Calculated properties

1. triclinic BaGa2Se6Si (P1): DD-r2SCANH with spin-orbit coupling calculated band-gap energy 3.51 eV [measured: BaGa2Se6Si (alloy, R3): band gap 2.88 eV]